Simulation summary

As measured, YCd (Pm-3m) has a volume of 25.72 Å³/atom (diffraction). Calculations on the Y-Cd compound YCd in Pm-3m with optB88-vdW yield a cell volume per atom of 26.3 Å³ per atom.

With PBE+U, we obtain for NaLi2Cr6O12 (sodium lithium chromium oxide) in P-3 a cell parameter a of 9.057 Å and a c-axis lattice parameter of 2.961 Å.

Calculations on a sheet of Ta2CTe2 with DFT-PBE yield an E_vac − EF of 4.24 eV.

With PET-OMat-S (machine-learned potential), we obtain for NbMoN2 in P-3m1 a compression modulus of 320 GPa.